In3AlAs2Sb2 (space group P3m1) was studied in mBEEF, where its formation enthalpy equals -0.27 eV atom⁻¹.
InLaS2 (space group R3m, no. 160) was studied in PBEsol, where its m_h* (harmonic average over directions) equals 0.372 m₀, its G_VRH equals 15.17 GPa, its E_Hill equals 40.24 GPa, its c11 equals 67.32 GPa and its c12 equals 33.72 GPa.
Within MACE-MPA-0 (machine-learned potential), Ag4AlTi (space group Cmmm, no. 65) is found to have a volume of 17.1 A^3/atom.
CdKNaSe2 (space group I-4m2, no. 119) was studied in HSE06 (remark: doubtful: it includes the strain energy of another functional's geometry), where its formation enthalpy equals -1.03 eV atom⁻¹.
AgGaSe2 (AGSe) (space group P-4m2, no. 115) (+1.6% uniaxial strain along [110]) was studied in PBEsol (remark: without LO-TO splitting), where its maximum zone-center phonon frequency (no LO-TO splitting) equals 257 cm^-1. In experiments on unstrained AgGaSe2 (I-42d), the highest zone-centre phonon is 252.1 cm⁻¹ (polarised infrared spectroscopy).
PdCu2Sn4 (space group R-3m) was studied in r2SCAN, where its formation enthalpy equals -0.10 eV atom⁻¹.
In2Ni3Sn (space group R32, no. 155) was studied in SevenNet-l3i5 (machine-learned potential), where its formation enthalpy equals -0.11 eV atom⁻¹.
NaTlSe2 (space group P-6m2) was studied in WC, where its G_VRH equals 11.44 GPa, its E_Hill equals 30.49 GPa, its c11 equals 35.61 GPa, its c12 equals 20.58 GPa, its c13 equals 27.17 GPa and its c33 equals 71.41 GPa.
Within SOGGA11, Cu2Ti (space group Cmcm, no. 63) is found to have a computed band gap E_g of 0.00 eV.
SrNb2Cu2 (space group I4/mmm) (on the lattice of SrNb2Ir2) was studied in r2SCAN, where its mean density of states in a window of roughly ±0.2 eV centred on E_F equals 1.506 states/eV per atom.
Nb3Pd2 (space group I4/mmm) (+3% biaxial strain in the (001) plane, other dimensions held) was studied in PBEsol, where its lowest zone-center optical phonon frequency (negative if imaginary) equals 71.88 cm^-1.
Within PET-MAD-S 1.6 (machine-learned potential), Sc2InAl2N5 (space group R-3m) (-2.4% biaxial strain in the (0001) plane) is found to have an elastic strain energy of 20.90 meV per atom and a direction-averaged in-plane stress σ_ip (positive for tension) of -14.07 GPa.
Within PBEsol, ScCo2ZnGe2 (space group P-3m1) (remark: without LO-TO splitting) is found to have a maximum zone-center phonon frequency (no LO-TO splitting) of 280 cm^-1.
CGa2NZr4 (space group P-3m1, no. 164) was studied in optB88-vdW (remark: doubtful: the average over energy may be far from the value at the Fermi level itself, and can even change the other way), where its mean density of states in a window of roughly ±0.2 eV centred on E_F equals 0.349 states/eV per atom.
Cs2SeI4 (space group I4/mmm) was studied in r2SCAN, where its volume equals 52.8 A^3/atom.
GeSi5Ti2V (space group C2, no. 5) was studied in LDA, where its formation enthalpy equals -0.58 eV atom⁻¹.
Within MACE-MPA-0 (machine-learned potential), GaHLi (space group R-3m, no. 166) is found to have a formation enthalpy of -0.24 eV atom⁻¹.
CuPt-ordered AsGa2P was studied in r2SCAN, where its G_VRH equals 52.98 GPa, its E_Hill equals 130.4 GPa, its c11 equals 160.7 GPa, its c12 equals 45.56 GPa and its c13 equals 36.30 GPa.
Within r2SCAN, GeSc2Se (space group R-3m, no. 166) is found to have a lattice parameter along the a axis of 3.874 Å, a c of 19.30 Å, a mass per unit volume of 4.797 g/cc, a ⟨d_NN⟩ of 2.730 Å, a shortest Ge–X distance (X in the first shell) of 2.703 Å and a maximum first-shell Ge–neighbour separation r_max of 2.703 Å.
Within HSE06, Sb2Sc3 (space group R-3m, no. 166) is found to have a computed band gap E_g of 0.00 eV.
B3PAsSb (space group Cm) was studied in r2SCAN (remark: without LO-TO splitting), where its maximum zone-center phonon frequency (no LO-TO splitting) equals 759 cm^-1.
Within rigid-ion Morse (force field), GeO6Sc2Zn (space group R3, no. 146) is found to have a bulk elastic modulus of 174 GPa.
Ba2Zn2AsSbF2 (space group P4mm) was studied in LDA, where its formation enthalpy equals -1.92 eV atom⁻¹.
Within r2SCAN, Co4LaLu3Si4 (space group I4mm, no. 107) is found to have a volume of 17.4 A^3/atom.